Calculated properties

Calculations on hafnium mercury carbide (Hf$_3$HgC) (Cmcm, no. 63) with r²SCAN yield a ρ of 13.85 g/cm3, a decomposition energy ΔE$_d$ (compound minus competing phases) of -19 meV atom⁻¹, a cohesive energy of the solid of 6.03 eV per atom and a total DOS at the Fermi energy of 0.45 per eV per atom. With the study of doping limits (r2SCAN, against HSE06's band edges), we obtain for skutterudite Co2Ge3S3 (R-3) an n-type doping limit below the CBM of 0.186 eV and a p-type doping limit above the VBM of -0.96 eV. With the RPA on formation and cohesion (on r2SCAN's orbitals), we obtain for titanium tantalum nitride (Ti$_4$TaN$_4$) (I4/m, no. 87) (remark: from hcp Ti) an E$_f$ (RPA) of -1.55 eV per atom. With TASK, we obtain for BaGaN (C2/m) a calculated band gap of 0.0 eV. Calculations on a (001) slab of hafnium zirconium nitride (Hf$_3$ZrN) (Cm, no. 8) with r²SCAN (remark: on the first side of (001), next to Zr) yield an E$_a$(H$_2$* dissociation, r2SCAN) of 0.13 eV and a transition-state energy E$_{TS}$ for dissociative adsorption of H$_2$ (r²SCAN) of -0.34 eV. Calculations on the (101) surface of TlV2SbO8 (Pnma) with HSE06, as a correction to r2SCAN yield an electron affinity (EA) from the HSE06 hybrid functional of 3.61 eV and an ionization energy (HSE06) of 7.97 eV. Calculations on the (110) surface of AgVN2 (I-42d) with r²SCAN yield a surface energy γ of 1.6 J/m2. Calculations on In17GaAl18P36 (Pm) with r2SCANh yield an average volume per atom of 23 Å^3/atom. With r²SCAN, we obtain for the (013) surface of Gd2ZrO5 (P21/c) a surface energy γ of 1.1 J/m2. Calculations on a (210) slab of W-Re compound W$_3$Re (Pm-3n, no. 223) with r²SCAN yield a WF of 4.6 eV. Calculations on Zn$_4$SeS$_3$ (I-42m, no. 121) with r2SCAN+rVV10 yield a ρ of 4.52 g/cm3, a decomposition energy ΔE$_d$ (compound minus competing phases) of 5 meV atom⁻¹ and a cohesive energy of the solid of 3.26 eV per atom. Experimentally, CuAl2 (I4/mcm) has a shear modulus of 41.4 GPa (4.2 K, ultrasonic pulse-echo) and a Young's modulus of 105 GPa (body-centred tetragonal). With r²SCAN, we obtain for theta-copper dialuminide (I4/mcm, no. 140) a rigidity modulus of 43 GPa and a modulus of elasticity of 114 GPa.